First-principles data

LaAu2 in Imma was studied in DFT-PBE, where its modulus of elasticity in shear equals 14 GPa and its elastic modulus (E) equals 39 GPa.
Na8Se3S in I4/mmm was studied in DFT-HSE06, where its calculated Eg equals 3.11 eV.
Within r2SCAN+rVV10, Cu3Hg2S2Cl3 in C2/m, #12 (gap: HSE06, wavelength: 589, thickness: 500) is found to have a calculated Kane energy EP of the lowest direct interband transition of 0.00 eV.
double perovskite Cs2AgFeBr6 was studied in r2SCAN+rVV10, where its volume per atom equals 30.7 Å^3/atom.
Within DFT-r2SCAN, silver lead fluoride (AgPbF8) in P-1, #2 is found to have an enthalpy of formation of -1.45 eV per atom.
Within DFT-HSE06, CmTaO4 in C2/c, #15 is found to have a calculated Eg of 5.42 eV.
SiAsH in P2_13, #198 was studied in DFT-HSE06, where its calculated Eg^dir equals 3.00 eV.
When NaReO4 (I41/a) is measured, the formation enthalpy is -1042 kJ/mol (298.15 K). Within DFT-HSE06, sodium rhenium oxide (NaReO4) in Cmcm, #63 is found to have an enthalpy of formation of -1.81 eV per atom.
Mn3SiC in I4/mcm, #140 was studied in DFT (LDA), where its volume per atom equals 9.8 Å^3/atom.
Within DFT-r2SCAN, lithium manganese antimonide (Li3MnSb2) in P-4m2, #115 is found to have a total magnetic moment per atom of 0.67 Bohr magnetons per atom.
TlAuS2 in P4/mbm was studied in DFT-r2SCAN, where its enthalpy of formation equals -0.25 eV per atom.
Within r2SCAN+U, yttrium bismuth manganese oxide (YBiMn2O6) in R3, #146 is found to have an enthalpy of formation of -2.32 eV per atom.
bismuth chromium chloride (BiCrCl6) in P-31c, #163 was studied in r2SCAN+rVV10, where its volume per atom equals 26.5 Å^3/atom.
BaCu2TiSe4 in Ama2 was studied in HSEsol, where its volume per atom equals 24.1 Å^3/atom.
Within DFT-r2SCAN, rhenium manganese germanide (ReMn6Ge) in Fm-3m, #225 is found to have an enthalpy of formation of 0.01 eV per atom.
Within r2SCAN+U+rVV10, manganese palladium chloride (MnPdCl6) in P-31c, #163 (remark: the magnetic order is undecided) is found to have a max. atomic moment of 4.47 μB, a saturation magnetisation μ_0M_s of 0.00 T and an E(lowest non-FM order) − E(FM) of -1 meV per magnetic atom.
Within DFT-PBE, the Re-Pt compound Re3Pt in P6_3/mmc, #194 is found to have an enthalpy of formation of -0.24 eV per atom.
Within DFT-r2SCAN, BaAl2Sb2O7 in R32, #155 is found to have a volume per atom of 17.2 Å^3/atom.
When CdCN2 (R-3m) is measured, the volume is 13.10 Å³/atom (diffraction). CdCN2 in R-3m, #166 was studied in r2SCAN+rVV10, where its volume per atom equals 13.0 Å^3/atom.
strontium iron ruthenium oxide (Sr2FeRuO6) in I4/m, #87 was studied in DFT-r2SCAN, where its mass density equals 5.91 g/cm^3 and its E_compound − E_competing phases equals -43 meV per atom.
gadolinium manganese oxide (Gd5Mn2O12) in C2/m, #12 was studied in DFT-PBE, where its max. atomic moment equals 6.80 μB, its saturation magnetisation μ_0M_s equals 1.20 T and its magnitude of the spin polarisation P at the Fermi energy equals 100 %.
Within DFT-r2SCAN, strontium gallium silicide (Sr2GaSi3) in P6/mmm, #191 is found to have a mass density of 3.93 g/cm^3, an E_compound − E_competing phases of 29 meV per atom, a cohesive energy of the solid of 3.86 eV per atom and a density of states at the Fermi level of 0.42 per eV per atom.
lithium copper arsenide (LiCu2As2) in C2/m, #12 was studied in r2SCAN+rVV10, where its volume per atom equals 16.2 Å^3/atom.
the Sc-Ti-Be compound ScTiBe4 in F-43m, #216 was studied in DFT-PBE, where its bulk modulus K equals 104 GPa.